Simulation summary

We ran RPBE on a (100)-oriented surface of BaFe2S4 (space group I4/m) (10.9 Å thick) (remark: doubtful) and found that its work function is 4.34 eV.
When Cd2HgZnS2Se2 (space group Aem2) is calculated with PET-OMAD-S (machine-learned potential), the volume is 25.0 Å³/atom.
We ran GGA-PBEsol on Nb_Zr in tetragonal zirconium oxide (1 in every 8 substituted) and found that its lattice constant a is 3.583 Å, its lattice constant c is 5.142 Å, its mean distance from the doped site to its 4 nearest neighbours is 1.999 Å and its change in volume per atom is -0.847 %.
We ran GGA-PBEsol on Va_C^0 (site 1 of 5) in HfTa2Nb2C5 (space group Cm) (30-atom supercell, referenced to the pure elements) and found that its defect formation energy is 0.56 eV.
We ran GGA-PBEsol on a (0001)-oriented surface of ilmenite-type magnesium metagermanate (space group R-3) (4.6 Å thick) and found that its ionization energy is 5.06 eV.
Experiment gives WS2 (R3m) an ionisation energy of 5.74 eV (film, 1 layer). We ran DFT-LDA on a freestanding sheet of tungstenite (tungsten disulphide) (space group P63/mmc) (3L) and found that its ionization energy is 5.37 eV.
We ran GGA-PBE on a (100)-oriented surface of Ni3Fe (space group Pmmn) (6.0 Å thick) (remark: doubtful: it includes the strain energy of another functional's geometry) and found that its surface energy is 2.36 J/m2.
When ScCoSn (space group Fmmm) is calculated with revPBE, the density of states within about 0.4 eV of the Fermi level is 0.984 states/eV per atom, the spin polarisation near the Fermi level is 9.12 % and the largest spin moment on one atom is 0.139 μB.
We ran GGA-PBEsol on the (11-20) surface of InGaNAs (space group P3m1) (3.7 Å film) and found that its mean distance to the nearest neighbour is 2.030 Å, its distance between the film's outermost nuclei is 2.967 Å and its shortest distance between two atoms is 1.834 Å.
When Y4SbAsS3 (space group P-6m2) is calculated with optB88-vdW, the highest zone-centre vibration of the computed cell is 350.5 cm⁻¹ and the energy of mixing from Y4As2S3 and Y4Sb2S3 in the P-6m2 structure is 19.64 meV/atom.
When a freestanding sheet of Pt4Se7Te (space group Cm) (1L) is calculated with optB88-vdW (remark: doubtful), the electron affinity is 4.87 eV.
We ran r²SCAN+D3(BJ) on Hf2SnS2Se4 (space group Cm) and found that its volume is 24.7 Å³/atom.
We ran vdW-DF-cx on the (100) surface of TiZrO4 (space group P-421m) (4.8 Å film) and found that its electron affinity is 4.01 eV.
We ran GGA-PBEsol on Al_Si (14-fold site) in ZrTiGe2Si2 (space group C2) (1 in every 12 substituted) and found that its substitution energy is 0.41 eV.
Measurements on TiO2 (brookite, Pbca) find a mean surface energy of 1 J/m² (calorimetry). When a (010)-oriented surface of brookite titania (space group Pbca) (13.9 Å thick) is calculated with MACE-MPA-0 (machine-learned potential), the surface energy is 0.76 J/m2.
We ran SevenNet-l3i5 (machine-learned potential) on a neutral Se interstitial in Zn5S3Se2 (space group Cm) (30-atom cell, from the pure elements) and found that its defect formation energy is 2.24 eV.
When SiO2 (amorphous) is measured, the ionisation energy is 9.4 eV. When a (0001)-oriented surface of quartz (silicon dioxide) (space group P3221) (7.3 Å thick) is calculated with HSE06@PBE, the ionization energy is 9.86 eV.
We ran MACE-MPA-0 (machine-learned potential) on a (001)-oriented surface of aluminium tantalate (space group C2/m) (18.4 Å thick) and found that its surface energy is 0.77 J/m2.
We ran GGA-PBEsol on a neutral Al vacancy (6-fold site) in delta-Al3Ni2 (space group P-3m1) (30-atom cell) and found that its density of states within about 0.4 eV of the Fermi level is 0.341 states/eV per atom.
We ran GGA-PBEsol on a (010)-oriented surface of SnSi3 (space group Fmm2) (film thickness: 9.6 Å, termination: H) and found that its distance between the film's outermost nuclei other than H is 8.299 Å and its shortest distance between two atoms other than H is 2.358 Å.
We ran PBEsol+D3(BJ) on the (110) surface of Li2CaSi (space group P4/mmm) (10.0 Å film) and found that its work function is 3.21 eV.
We ran GGA-PBE on Va_O^0 in ruthenium oxide (space group P42/mnm) (24-atom supercell, Ru-rich conditions) and found that its defect formation energy is 2.02 eV.
We ran mBJ on Bi_Ge in KAlGeO4 (space group P31c) (1 in every 6 substituted) and found that its net spin moment of the cell is 1 μB and its largest spin moment on one atom is 0.282 μB.
When Se2S (space group C2) is calculated with PBE+D3(BJ), the density is 4.404 g/cm³, the mean distance to the nearest neighbour is 2.269 Å, the lattice constant a is 6.895 Å, the lattice constant b is 4.241 Å, the lattice constant c is 4.900 Å and the β of the conventional cell is 91.25 °.